According to DFT-LDA, L21 TiCo2Al (remark: doubtful) has an E_form of -0.70 eV/atom. Measurements on TiCo2Al (Fm-3m) find a formation enthalpy of -220 kJ/mol (powder, 298 K, high-temperature direct synthesis calorimetry).
According to SCAN, triclinic CaGe2O5 (remark: doubtful: it includes the strain energy of another functional's geometry) has an E_form of -2.31 eV/atom.
According to r2SCAN meta-GGA, SrBaSb [I4/mmm] has an E_form of -1.03 eV/atom.
At the GGA-PBEsol level, Pb7In3O2 [Cmmm] shows an E_form of -0.24 eV/atom.
According to optPBE-vdW, CrPdNi6 [P4/mmm] (remark: doubtful: it includes the strain energy of another functional's geometry) has an E_form of 0.03 eV/atom.
At the r2SCAN+rVV10 level, TiPt2S2Se4 [P3m1] (remark: doubtful: it includes the strain energy of another functional's geometry) shows an E_form of -0.77 eV/atom.
According to PET-OMat-S (machine-learned potential), Sn3Be2Se4Te [R3m] has an E_form of -0.37 eV/atom.
At the r2SCAN meta-GGA level, ordered CdS0.5Se0.5 [P4/mmm] shows an E_form of -0.66 eV/atom.
At the r2SCAN+D3(BJ) level, SnAu2Br8 [P-1] shows an E_form of -0.50 eV/atom.
At the optB88-vdW level, CsK2Ag3C6 [C2/m] (remark: doubtful: it includes the strain energy of another functional's geometry) shows an E_form of 0.26 eV/atom.
According to vdW-DF-C09, NbPbAs [P4/nmm] has an E_form of 0.24 eV/atom.
According to r2SCAN meta-GGA, Ti4CoHg3 [P4/mmm] has an E_form of -0.17 eV/atom.